Simulation summary

| formula | space group | system | measured | functional | atomic volume [Å³ per atom] |
|---|---|---|---|---|---|
| CaSi2 | I4/mmm | - | CaSi2 (P-3m1): volume = 22.25 Å³/atom (diffraction) | optB88-vdW | 24.1 |
| HfTaC2 | P4/mmm | 1 + 1 superlattice | - | PW91 | 11.8 |
| KI | Pm-3m | - | KI (Fm-3m): volume = 43.78 Å³/atom (diffraction) | PBEsol | 37.9 |
| fluorite-type CoSi2 | - | at 2 GPa | CoSi2 (Fm-3m) at ambient pressure: volume = 12.87 Å³/atom (diffraction) | r2SCAN | 12.4 |
| ε-ZrH2 | I4/mmm | - | volume = 9.25 Å³/atom (diffraction) | LDA | 8.8 |
| Al | - | - | volume = 16.60 Å³/atom (diffraction) | PBE | 16.4 |
| ordered Ta0.5Nb0.5Ru | P4/mmm | - | - | r2SCAN | 15.9 |
| antifluorite Na2Se | Fm-3m | - | volume = 26.31 Å³/atom (diffraction) | PBEsol | 26.0 |